In experiments on In2O3 (R-3c), the volume is 12.61 Å³/atom (diffraction). indium(III) oxide (In2O3) (space group Pnma) was studied in SevenNet-l3i5 (machine-learned potential), where its atomic volume equals 12.7 Å3/atom.
Within r²SCAN, Sc3YGaN5 (space group R3m) is found to have a ΔHf of -1.68 eV/atom.